First-principles data

compound & space group & system & functional & calculated bandgap energy [eV] & measured \\
\hline
Ti$_5$W & Cmmm & - & HSE06 & 0.0 & - \\
Ag2GeSiTe4 & Fmm2 & - & HSE06 & 0.6 & - \\
K$_4$H$_2$O$_2$BrCl & Pm & - & HSE06 & 5.3 & - \\
KRbLaYTe4 & P2/m & -0.8% biaxial strain in the (001) plane & DD-RSH-CAM & 2.4 & - \\
InAlN2 & P-4m2 & at 1.5 GPa & GW (G0W0 from PBE) & 2.2 & Al0.5In0.5N (alloy, wurtzite, P63mc): optical gap 2.56 eV (film, sputtered on sapphire, degenerate n-type 10^20-10^21 cm-3, Burstein-Moss shifted) \\
In5Ga2Sb3As4 & R3m & - & r²SCAN0 & 0.3 & - \\
Sn$_2$As$_2$Te$_5$ & P$\bar{3}$m1 & -1% (0001) biaxial strain & HSE06 & 0.3 & - \\
Cu$_2$SiS$_2$Se & Imm2 & - & PBEsol & 0.3 & - \\
Zr$_2$AuAg & I4/mmm & at the lattice parameters of Zr$_2$AuZn & SCAN+rVV10 & 0.0 & - \\
Ti$_6$Al$_2$O & P$\bar{3}$m1 & at the lattice parameters of Ti$_6$In$_2$O & HSE06 & 0.0 & - \\
Zn$_2$GeTe$_4$ & I$\bar{4}$2m & +1.5% axial strain in the [100] direction & WC & 0.3 & - \\
Sn4S3Se & C2/m & - & r2SCAN & 0.0 & SnS0.75Se0.25 (alloy, orthorhombic, Pnma): smallest direct gap 1.2 eV (film, UV-Vis transmission) \\
HfAu$_4$Si & Cmmm & at the lattice parameters of HfAu$_4$Ga & HSE06 & 0.0 & - \\
GaAl$_2$As$_2$Bi & Cm & - & HSE06 & 0.9 & - \\
GaAlNP & P3m1 & - & mBJ & 0.0 & - \\
Ge$_3$Si$_6$C & Cm & +3% axial strain in the [001] direction & HSE06 & 0.6 & - \\
sphalerite-type CdSe & - & under biaxial strain of +2% in the (110) plane, other dimensions fixed & PBE0 & 1.7 & unstrained CdSe (zincblende, F-43m): band gap 1.7 eV (300 K) \\
Mg$_6$InSn & P$\bar{6}$m2 & - & HSE12s & 0.0 & - \\
BaTiP$_2$O$_8$ & P$\bar{3}$m1 & - & DD-PBE0 & 5.3 & BaTiP2O8 (phase not stated): band gap 3.8 eV (298 K) \\
ScAuAg$_2$ & I4/mmm & - & HISS & 0.0 & - \\
CrFeCoPb & F$\bar{4}$3m & at the lattice parameters of CrFeCoGe & PBEsol & 0.0 & - \\
TaW$_2$Mo & Imm2 & - & PBEsol & 0.0 & - \\
Cs$_2$TlTaSe$_4$ & I$\bar{4}$2m & - & HSE06 & 3.2 & - \\
NiAs-type NbS & P63/mmc & +1% uniaxial strain along [1-100] & HSE06 & 0.0 & - \\
Ba$_2$Sr$_4$Ni$_2$SO$_7$ & P$\bar{1}$ & - & PBEsol+DMFT & 2.8 & - \\
CsCl-type AuMg & - & +2.25% (001) biaxial strain & WC & 0.0 & - \\
Ga$_2$H$_2$IBr$_3$ & P3m1 & - & HSE06+D3(BJ) & 0.0 & - \\
L12 TaIr3 & Pm-3m & at 6 GPa & HISS & 0.0 & - \\
LuAlB2O6 & R-3 & - & HSE06 & 7.8 & - \\
BaMgPt$_2$Si & I$\bar{4}$m2 & - & TM & 0.0 & - \\
ZrTiS$_4$ & P$\bar{1}$ & - & r2SCAN & 0.6 & - \\
Cu$_2$Hg$_2$Sc$_2$TeS$_5$ & P1 & - & HSE06 & 1.5 & - \\